First-principles data

HSE06 predicts that Al7RuSi16O42(O2)3 (P1) has a calculated band gap of 3.10 eV.
r²SCAN gives BeAl2SnN4 (Pmn21) a calculated band gap of 3.07 eV.
HSE06 predicts that Al4Ge3Sb4SiO24 (Pmm2) has a calculated band gap of 4.00 eV.
r²SCAN predicts that Th16Au15In16 (I-43m) has a calculated band gap of 0.00 eV.
HSE06 gives Y2MgSiO6 (P21/c) a calculated band gap of 7.39 eV.
r²SCAN+rVV10 predicts that BiTcO5 (P-1) has a calculated band gap of 1.86 eV.
HSE06 predicts that Ba3Lu2O5Cl2 (I4/mmm) has a calculated band gap of 5.14 eV.
HSE06+D3 predicts that CuCl2 (Cmc21) has a calculated band gap of 2.56 eV.
HSE06 gives K3AsTe3 (P213) a calculated band gap of 2.18 eV.
HSE06 predicts that MgPa2O6 (P-31m) has a calculated band gap of 4.79 eV.
HSE06 gives T′-La2PdO4 (I4/mmm) a calculated band gap of 0.59 eV.
r²SCAN gives Rb3ScAs2 (Ibam) a calculated band gap of 0.97 eV.
When TeO3 (VF3-type rhombohedral (phase I, beta-TeO3), R-3c) is measured, the band gap is 3.25 eV (powder). HSE06 predicts that TeO3 (Pnma) has a calculated band gap of 2.93 eV.
HSE06 gives La3Sc2AsS6 (Cmc21) a calculated band gap of 1.33 eV.
DD-r²SCANH with spin-orbit coupling predicts that GaAl5P6 (P31m) has a calculated band gap of 2.68 eV.
HSE06 predicts that RhSnF7 (Pnna) has a calculated band gap of 3.79 eV.
HSE06 predicts that NaAgF4 (Cmc21) has a calculated band gap of 3.59 eV.
HSE06+D3 predicts that GeSi9 (R-3m) has a calculated band gap of 0.77 eV.
HSE06 predicts that CuGaHfS3 (Cmcm) has a calculated band gap of 1.35 eV.
HSE06 predicts that Na3Bi2O6 (P2/c) has a calculated band gap of 1.09 eV.
HSE06 predicts that Rb2Ca3Si4Te4O24 (R-3) has a calculated band gap of 0.00 eV.
r²SCANh gives Y7Sc4AlN12 (Cm) a calculated band gap of 1.49 eV.
r²SCAN+U gives KBa5BiZn3Ge5O21 (P21) a calculated band gap of 1.61 eV.
r²SCAN gives Cs3ErAs2 (Pccm) (remark: 4f levels left out) a calculated band gap of 0.94 eV.